Simulation summary

r2SCAN+U gives Ba2NpMoO6 (space group I4/m) a maximum on-site magnetic moment of 1.77 μB, a magnetic polarization J of 0.00 T and an energy advantage of parallel spin alignment over the best alternative arrangement of -9 meV per magnetic atom. Measurements on LiI (Fm-3m) find a volume of 27.00 Å³/atom (diffraction). DFT (r2SCAN) predicts that rocksalt LiI (spin-restricted) has an atomic volume of 27 Å^3/atom. DFT (r2SCAN) predicts that a (001)-oriented surface of Mg-Ti-Co compound MgTi4Co5 (space group P4/mmm, No. 123) has a work function of 3.3 eV. hybrid DFT (HSE06) predicts that hafnium zirconium nitride (Hf2ZrN4) (space group Cmcm, No. 63) has a total magnetic moment per atom of 0.0 μB per atom. AFQMC on cohesion (with the RPA's size correction) gives ZnBe3Te4 (space group P-43m) an AFQMC cohesive energy of 3.18 eV/atom and a ratio of the correlation contribution to the total cohesive energy of 36 %. the RPA on formation and cohesion (on r2SCAN's orbitals) gives the Sc-Ni-Ag compound ScNi4Ag (space group F-43m, No. 216) a cohesive energy in the random-phase approximation of 4.25 eV/atom and a ΔE_f^RPA of -0.303 eV/atom. Experimentally, BCl3 (hexagonal, P63) has a density of 1.8 g/cm³ (calculated from unit cell). rev-vdW-DF2 predicts that BCl3 (space group P6_3/m, No. 176) has a crystal density of 1.92 g/cm3 and an E_hull (compound itself excluded from the hull) of -385 meV per atom. r2SCAN+DMFT at 600 K with a fixed double counting gives titanium niobium silicide (Ti2NbSi) (space group Cmcm, No. 63) a magnetic-ion contribution to the states at the poorer edge of the DMFT gap (0 if there is no gap or a wide band sets it) of 0.00 %. DFT (r2SCAN) gives a (0001)-oriented surface of calcium lead antimonide (CaPb2Sb2) (space group R-3m, No. 166) a surface energy per unit area of 0.1 J m-2. In experiments on TiAl3 (phase not stated), the band gap is 0 eV (metallic, no gap). r2SCAN+DMFT at 600 K with a fixed double counting, paramagnetic gives D022 TiAl3 (space group I4/mmm, No. 139) a paramagnetic DMFT band gap of 0.0 eV, a DMFT mass enhancement of 1.14, a largest single-axis instantaneous local moment from dynamical mean-field theory of 1.65 μB and a largest dynamically screened local magnetic moment along a single axis in the paramagnetic phase (DMFT) of 0.14 μB. DFT (r2SCAN) predicts that Li2SnF6 (space group P-31m) has a total magnetic moment per atom of 0.0 μB per atom. LDA against the same mixture relaxed again gives ScBC (space group Cmcm) (compare: mixture) a LDA energy relative to the mixture of competing phases of 131 meV per atom. r2SCAN, for one domain at 0 K predicts that ZrAuIn (space group F-43m) has a magnitude of the longitudinal piezoelectric coefficient d_33 along c of 0.0 pC/N. r2SCAN+U gives Sr3Ni2O5 (space group Immm) a bulk elastic modulus of 122 GPa. DFT (r2SCAN) predicts that strontium ruthenium oxide (Sr2Ru3O8) (space group C2/m, No. 12) has a bulk elastic modulus of 127 GPa. DFT (r2SCAN) predicts that the (100) orthorhombic Mn2B surface has a work function of 4.5 eV.